DFT results

trigonal CV₂ (space group #164) / HSE12s / calculated band gap: 0.00 eV [lab value: VC0.5 (alloy, orthorhombic, Pbcn): band gap = 0 eV (a metal, no gap)]
trigonal NiPtO₄ (space group #164), 2 + 2 superlattice / HISS+SOC / m_h* (harmonic average over directions): 2.155 m₀
monoclinic RhLi₂Ga (space group #11) / PBEsol / formation energy from the elements: -0.41 eV atom⁻¹
D019 Ti₃Sn / PBEsol+DMFT / largest long-lived d-shell local moment in the paramagnetic state: 0.254 μ_B / max. d-shell μ_inst: 1.692 μ_B / effective mass enhancement: 1.293
monoclinic Ti₂W₄MnCo (space group #11), 2 + 2 superlattice / PBEsol+DMFT / largest long-lived d-shell local moment in the paramagnetic state: 0.541 μ_B / max. d-shell μ_inst: 1.908 μ_B / effective mass enhancement: 1.404
cubic TiCo (space group #221) / RPA@PBEsol (remark: doubtful: it includes the strain energy of another functional's geometry) / formation energy from the elements: -0.31 eV atom⁻¹ [lab value: formation enthalpy = -82.6 kJ/mol (298 K, direct synthesis calorimetry)]
trigonal KAuAl₂O₄ (space group #164), 2 + 2 superlattice / PBEsol / volume: 10.9 Å³ per atom
orthorhombic ordered Ta₂.₅Nb₂.₅Mn (space group #51), 2 + 2 superlattice / r²SCAN / N(E) within ~0.4 eV of E_F: 0.954 states/eV per atom